* CuAl2-type Ta2Ni, (100)-plane biaxial strain: -1%: r2SCAN+SOC V/N 15 Å3/atom; vs observed: unstrained Ta2Ni (I4/mcm): volume 15.55 Å³/atom (diffraction)
* Ge2Si3C2 [No. 160], at 4 GPa: PBEsol (remark: without LO-TO splitting) top zone-centre optical mode 790 1/cm
* Li2Cu [No. 139]: r2SCAN DOS near EF (about ±0.2 eV) 0.354 states/eV per atom, mean carrier speed at the Fermi energy 7.503 10⁵ m/s, directionally averaged bare plasma frequency 7.424 eV, Drude plasma frequency for light polarized in the basal plane 7.901 eV, intraband plasma frequency ωp (E ∥ c) 6.363 eV, orientation-averaged ρλ product 8.465 10⁻¹⁶ Ω m²
* Ba2SnF6 [No. 71]: PBEsol V/N 18 Å3/atom
* hydrogen bromide phase III, at 1 GPa: HSE06+D3 calculated smallest direct gap 5.995 eV
* InB4NAs4 [No. 160], (10-10) biaxial strain, ε∥ = +2.4%, ε⊥ = 0: PBE0 calculated Eg 1.3 eV
* YAl2GaN4 [Pm]: HSE06 ρ 4.501 g cm⁻³, mean NN distance 1.927 Å, unit-cell parameter a 5.248 Å, lattice parameter b 3.284 Å, lattice parameter c 5.751 Å, lattice parameter β (conventional cell) 90.68 deg
* MgZnS2 [No. 33]: r2SCAN V/N 21 Å3/atom
* Ta2Pd [P4/nmm], +1.5% shear strain between [001] and [100]: PET-OMAD-S (machine-learned potential) elastic strain energy 0.975 meV atom⁻¹, σ_shear 1.224 GPa
* Cs2CdCl3I [No. 107]: PBEsol (remark: without LO-TO splitting) top zone-centre optical mode 216 1/cm
* InGa2AlP4 [No. 82]: HSE06 (remark: doubtful: it includes the strain energy of another functional's geometry) E_f -0.5 eV/atom
* LiInSn2O6 [R3]: SevenNet-0+D3(BJ) (machine-learned potential) E_f -1.8 eV/atom
* BaCaSn [Pnma]: PET-MAD-S 1.6 (machine-learned potential) V/N 38 Å3/atom
* CaLaPdAg [F-43m]: HSE06 lowest zone-center optical phonon frequency (negative if imaginary) 46.33 1/cm
* MgNb2O5 [No. 63], keeping the MgTi2O5 lattice: SevenNet-l3i5 (machine-learned potential) lowest zone-center optical phonon frequency (negative if imaginary) -109.0 1/cm
* KAuSe [Cmcm]: LDA hole effective mass (harmonic mean over directions) 0.643 m_e